First-principles data

AlHgCsF6 (space group P312, #149); PET-MAD-S 1.6 (machine-learned potential); volume per atom 19.1 Å3/atom
C14H4S12 (space group P-1, #2), 2 GPa; PET-OMat-S+D3(BJ) (machine-learned potential); volume per atom 13.3 Å3/atom [experiment: C14H4S12 (P-1) at ambient pressure: volume 15.67 Å³/atom (292 K, diffraction)]
IrCr2 (space group Fd-3m, #227), (001) in-plane biaxial strain of +0.5%; r²SCAN; DOS within ~0.2 eV of EF 0.685 states/eV per atom; strain-induced change in total energy 0.926 meV/atom; half-trace of the in-plane stress tensor (compression negative) 2.459 GPa
cadmium sulfide (space group R3m, #160); HSE; calculated Eg (direct) 2.150 eV; mh* (harmonic average over directions) 0.398 m0 [experiment: CdS (wurtzite, P63mc): band gap 2.42 eV (at Γ), hole mass 0.8 m_e]
Al9Cu4Ni2 (space group P-3m1, #164), 10 GPa; r²SCAN; DOS within ~0.4 eV of EF 0.203 states/eV per atom
AlCo6Mn5 (space group Cmmm, #65); r²SCAN (remark: doubtful: it includes the strain energy of another functional's geometry); formation energy per atom -0.22 eV atom⁻¹
Zn4Si3GeO12 (space group P-1); PET-OMAD-S (machine-learned potential); volume per atom 8.6 Å3/atom
Ir3Sn4 (space group C2/m), -1.2% uniaxial strain along [100]; GGA-PBEsol; volume per atom 19.7 Å3/atom
La2YSnSb (space group Pmc21); r²SCAN; crystal density 6.284 g/cc; mean NN distance 3.206 Å; unit-cell parameter a 4.521 Å; lattice constant b 8.425 Å; lattice constant c 8.425 Å; mean distance between the tin site and the 9 closest atoms 3.350 Å
ordered ScRh2Ga0.5Al0.5 (space group P4/mmm, #123); rSCAN (remark: doubtful: it includes the strain energy of another functional's geometry); formation energy per atom -1.10 eV atom⁻¹
Ga4BAs2Sb3 (space group Imm2, #44); DFT-LDA (remark: doubtful: the gap is so narrow that the bands may be crossed or inverted); calculated Eg (direct) 0.019 eV
HgBa2As2 (space group Cmc21, #36); PET-OMat-S (machine-learned potential); lowest q = 0 optical phonon frequency ν_opt (minus sign if imaginary) 34.51 cm⁻¹
CdSbP (space group R3m, #160); GGA-PBEsol; lowest q = 0 optical phonon frequency ν_opt (minus sign if imaginary) 69.04 cm⁻¹
AuYOS (space group Cmme, #67), (001) in-plane biaxial strain of -1%; HSE; longest Y bond length in the first coordination shell 2.240 Å; ε⊥ (normal to the (001) plane) 0.926 %
AuLiRb2H6 (space group I4/mmm, #139), +1% strain along [100], no Poisson relaxation; GGA-PBEsol; strain-induced change in total energy 0.064 meV/atom; σ_uniaxial (tensile > 0) 0.318 GPa
Na2MoF6 (space group P-31m); GGA-PBEsol; formation energy per atom -2.62 eV atom⁻¹